## Zr6C5 (C2/m, no. 12)
GGA-PBEsol results
volume: 13.9 Å³ per atom

## Nb4Se3S5 (Cm, no. 8)
HSE06+D3(BJ) results
volume: 18.6 Å³ per atom

## Ti5MoC6 (C2/m)
PET-OMat-S (machine-learned potential) results
volume: 10.2 Å³ per atom

## Mg2Zn4Se4TeS (Cm)
HSE results
volume: 24.5 Å³ per atom

## LaCN2F (P21/m, no. 11)
r²SCAN results
volume: 13.4 Å³ per atom

## Sr2AuAsO6 (C2/m, no. 12)
MACE-MPA-0 (machine-learned potential) results
volume: 13.8 Å³ per atom

## RbAgHgSe2 (I-4m2, no. 119)
HSE results
volume: 28.4 Å³ per atom

## K2MgZrSe3S (Pm, no. 6)
r²SCAN results
volume: 25.5 Å³ per atom

## Bi3SeS3 (P21/m, no. 11)
r²SCAN results
volume: 28.8 Å³ per atom

## Zr4C2PSe (P-6m2, no. 187)
r²SCAN results
volume: 16.2 Å³ per atom

## TaNbCl6Br2 (C2, no. 5)
LDA results
volume: 22.4 Å³ per atom

## HfTe (P-6m2, no. 187)
r2SCAN+rVV10+SOC results
volume: 23.1 Å³ per atom

## RbMg3CdP3 (Pmm2, no. 25)
mBEEF results
volume: 24.6 Å³ per atom

## TiMo2NbC4 (C2/m, no. 12)
PET-OMAD-S (machine-learned potential) results
volume: 10.3 Å³ per atom

## Ca2ScAg4Ge3 (P-4m2)
r²SCAN results
volume: 21.1 Å³ per atom

## ZrNiGe (P63mc, no. 186)
r²SCAN results
volume: 15.9 Å³ per atom

## Ca4Pd3Ag (Pmm2, no. 25)
r²SCAN results
volume: 24.1 Å³ per atom

## K3NaOBr2 (I4mm, no. 107)
GGA-PBEsol results
volume: 29.3 Å³ per atom

## Sc2VAsO8 (I-4m2)
PET-MAD-S 1.6 (machine-learned potential) results
volume: 11.7 Å³ per atom

## Si2As2O (Cmc21, no. 36)
HSE results
volume: 20.4 Å³ per atom

## Ca2Ta3NbRu6 (I4mm)
r²SCAN results
volume: 17.2 Å³ per atom

## ZrIrGe (Pnma, no. 62)
r²SCAN results
volume: 16.8 Å³ per atom

## Ag12Sn3Sb (Fmm2, no. 42)
PET-OMat-S (machine-learned potential) results
volume: 19.6 Å³ per atom

## Ru5Rh (Cm, no. 8)
r²SCAN results
volume: 13.5 Å³ per atom

## chalcopyrite ZnSiP2 (I-42d)
LDA results
volume: 18.5 Å³ per atom

## Ti8Si2CN3 (Cm, no. 8)
HSEsol results
volume: 11.8 Å³ per atom

## La2AgAuSi2 (C2/m, no. 12)
PET-OMAD-S (machine-learned potential) results
volume: 22.4 Å³ per atom

## Ti2IrAl8 (P4/mmm, no. 123)
r²SCAN results
volume: 16.0 Å³ per atom

## Ti2MoN3 (P4/mmm, no. 123)
GGA-PBEsol results
volume: 11.4 Å³ per atom

## ScRuPtSn (I-4m2, no. 119)
r2SCAN+SOC results
volume: 16.7 Å³ per atom

## SnSi2Ge6C (Cm)
r²SCAN results
volume: 20.8 Å³ per atom

## fluorite-type PtGa2
PET-OMat-S (machine-learned potential) results
volume: 18.2 Å³ per atom
experimental value: volume = 17.21 Å³/atom (diffraction)